- Ag3AsO4 [#218], under 6 GPa pressure: DFT (r2SCAN) mean atomic volume 13.7 Å3/atom; vs experimental value: Ag3AsO4 (P-43n) at ambient pressure: volume = 14.31 Å³/atom (diffraction)
- F5K2NaOTi [#107]: DFT-PBEsol mean atomic volume 14.4 Å3/atom
- CaIn2Pt4Sn [#166]: HSE03 mean atomic volume 18.7 Å3/atom
- AuSb [#11]: DFT-PBEsol mean atomic volume 21.9 Å3/atom
- MnNi3S2Se2 [#35]: DFT-PBEsol mean atomic volume 17.2 Å3/atom
- CuNbO3 [#14], (001) biaxial strain, ε = +2%: DFT (LDA) mean atomic volume 10.8 Å3/atom; vs experimental value: unstrained CuNbO3 (C2/m): volume = 13.54 Å³/atom (diffraction)
- SmTeF [P4/nmm]: DFT-PBEsol mean atomic volume 21.3 Å3/atom
- Cd3HgSe3Te [#156]: PET-OMat-S (machine-learned potential) mean atomic volume 31.6 Å3/atom
- C7H5P [#7], +0.5% uniaxial deformation along [010]: HSE06+D3 mean atomic volume 12.5 Å3/atom
- Ta4SeS11 [Pm], -1% biaxial strain in the (010) plane: rev-vdW-DF2 mean atomic volume 18.6 Å3/atom
- NbAgCu4 [F-43m]: DFT (LDA) mean atomic volume 12.7 Å3/atom
- AlGaNi2 [#225]: MS2 mean atomic volume 11.8 Å3/atom